| crystal | symmetry | method | formation energy from the elements [eV per atom] | experiment |
|---|---|---|---|---|
| Sr$_{4}$GaSi$_{3}$ | No. 38 | r2SCAN meta-GGA | -0.56 | - |
| cobalt orthoborate | No. 58 | HSE06 hybrid DFT | -1.98 | - |
| CdGa$_{4}$Sb$_{4}$Se | No. 44 | rev-vdW-DF2 | -0.20 | - |
| SrMg$_{4}$Sn$_{2}$ | No. 136 | r2SCAN meta-GGA | -0.38 | - |
| Th$_{2}$Co$_{6}$B | No. 225 | r2SCAN meta-GGA | -0.08 | - |
| Cs7O2I3 | Cmmm | r²SCAN+rVV10 | -1.50 | - |
| AgCd2AlS4 | I-42m | r2SCAN meta-GGA | -0.86 | - |
| ScV2O6 | Cm | r²SCAN+U | -2.81 | - |
| TlPd2Se3 | P-3m1 | r2SCAN meta-GGA | -0.46 | - |
| ZnIn2Se4 | I-4 | r²SCAN+rVV10 | -0.73 | - |
| BeHCl | No. 36 | r²SCAN+rVV10 | -0.90 | - |
| Er$_{2}$SI$_{2}$ | No. 166 | rev-vdW-DF2 | -1.65 | - |
| TiTa$_{2}$C$_{2}$ | No. 15 | r2SCAN meta-GGA | -0.73 | - |
| ZnAlON | No. 26 | r2SCAN meta-GGA | -1.64 | - |
| KCd4As3 | R-3m | r²SCAN+rVV10 | -0.34 | - |
| tetragonal SrSnO3 | I4/mcm | r²SCANh | -2.47 | - |
| ErBiO$_{3}$ | No. 161 | r²SCANh | -2.58 | - |
| Gd$_{2}$Cu$_{2}$Sn | No. 127 | r2SCAN meta-GGA | -0.46 | - |
| Be$_{2}$SeS | No. 115 | r²SCAN+rVV10 | -1.08 | - |
| MgScAlO$_{4}$ | No. 74 | HSE06 hybrid DFT | -3.22 | - |
| Ca$_{4}$Ga$_{3}$Si | No. 25 | r2SCAN meta-GGA | -0.56 | - |
| Na$_{3}$BeAlSi$_{2}$O$_{8}$ | No. 18 | r2SCAN meta-GGA | -2.83 | - |
| LiNbO3-type magnesium metagermanate | - | r²SCANh | -2.29 | MgGeO3 (phase not stated): formation enthalpy -2.5046 eV/atom (298 K) |
| Mg$_{3}$Rh$_{3}$Sn | No. 166 | r2SCAN meta-GGA | -0.58 | - |
| Ge2Te3 | P-3m1 | optB86b-vdW | -0.04 | - |
| GaZr3N2 | P63/mmc | r2SCAN meta-GGA | -1.48 | - |
| Sc$_{3}$Hf$_{5}$N$_{8}$ | No. 166 | r2SCAN meta-GGA | -2.06 | - |
| Sr$_{3}$Al$_{2}$As$_{4}$ | No. 15 | r²SCANh | -1.20 | - |
| AgTa2Te4 | Pm | r2SCAN meta-GGA | -0.34 | - |
| D019 lanthanum trialuminide | - | r2SCAN meta-GGA | -0.48 | formation enthalpy -176 kJ/mol, or -0.456 eV/atom (powder, direct calorimetry) |
| In$_{2}$S$_{5}$ | No. 15 | HSE06+D3 | -0.43 | - |
| LiBa$_{2}$Ag$_{3}$Bi$_{4}$ | No. 115 | r2SCAN meta-GGA | -0.57 | - |